Crystal & Symmetry & System & Theory & Result & experimental value \\
\hline
tetragonal CaMgSn & P4/nmm, #129 & Bi_Sn, 1/8 substitution & r²SCAN & substitution energy E_sub 0.03 eV & - \\
hexagonal argentous fluoride (AgF) & P63/mmc, #194 & - & PBEsol & V/N 13.6 A^3/atom & AgF (Fm-3m): volume = 14.89 Å³/atom (diffraction) \\